First-principles data

the magnesium cadmium zinc telluride Mg2CdZn3Te6 (space group P3m1) ((0001) in-plane biaxial strain of +0.8%) was studied in PBEsol, where its volume equals 31.0 Å³/atom.

Within HSE06, KYIn2I3Cl3 (space group P1) is found to have a volume of 40.4 Å³/atom.

TiPtPd2 (space group P4/mmm) was studied in r2SCAN, where its volume equals 14.9 Å³/atom.

the Pt-Au-Zn-Hg compound Pt3Au6ZnHg2 (space group Cmm2) was studied in HSEsol, where its volume equals 16.6 Å³/atom.

Within LDA, PtAl6Ge2 (space group P-62m) is found to have a volume of 16.3 Å³/atom.

ordered W0.5Mo0.5Rh (space group P4/mmm) was studied in PET-OMAD-S (machine-learned potential), where its volume equals 14.3 Å³/atom.

SbAs3O4F4 (space group P1) was studied in vdW-DF3-opt1, where its volume equals 16.0 Å³/atom.

Within vdW-DF3-opt2, the hafnium platinum sulfide HfPt2S6 (space group R-3) is found to have a volume of 20.0 Å³/atom.

the Re-Rh-Al compound ReRh2Al3 (space group P4/mmm) was studied in HSE06, where its volume equals 13.4 Å³/atom.

the potassium gold hydride K2AuH (space group R-3m) was studied in r2SCAN, where its volume equals 29.4 Å³/atom.

Within SCAN, SrCu2Sn (space group R-3m) is found to have a volume of 22.5 Å³/atom.

ordered Hf0.5Ti0.5SSe (space group C2/m) was studied in optB88-vdW, where its volume equals 22.3 Å³/atom.

Within BEEF-vdW, the titanium tin tantalum selenide TiSnTaSe6 (space group P3m1) ((10-10) in-plane biaxial strain of -1%) is found to have a volume of 25.4 Å³/atom.

the platinum cobalt silicide PtCoSi (space group F-43m) was studied in MACE-MPA-0 (machine-learned potential), where its volume equals 13.9 Å³/atom.

the Mo-Pt-Ag compound MoPt2Ag (space group P4/mmm) was studied in PBEsol, where its volume equals 15.3 Å³/atom.

ordered Sc0.75In0.25N (space group Cmmm) ((001) in-plane biaxial strain of +3%) was studied in PET-MAD-S 1.6 (machine-learned potential), where its volume equals 12.2 Å³/atom.

Within PBEsol, K2CdF6 (space group Fm-3m) is found to have a volume of 15.9 Å³/atom.

Within r2SCAN+D3(BJ), LuAuOS (space group Cmme) is found to have a volume of 16.8 Å³/atom.

Within SevenNet-l3i5 (machine-learned potential), WRh5Al4 (space group P4/mmm) is found to have a volume of 13.9 Å³/atom.

Nowotny–Juza lithium zinc arsenide was studied in PET-MAD-S 1.6 (machine-learned potential), where its volume equals 17.1 Å³/atom.

BI3 (space group P63/m) was studied in r2SCAN+D4, where its volume equals 39.6 Å³/atom. When BI3 (P63/m) is measured, the volume is 38.48 Å³/atom (diffraction).

Within HSEsol, Pb2Mn2S3Te (space group Pm) is found to have a volume of 26.9 Å³/atom.

the tin hafnium oxide SnHfO3 (space group P21/m) was studied in PBEsol, where its volume equals 14.1 Å³/atom.

Within r2SCAN, delta-lithium aluminium oxide is found to have a volume of 7.7 Å³/atom. Measurements on LiAlO2 (P41212) find a volume of 10.52 Å³/atom (diffraction).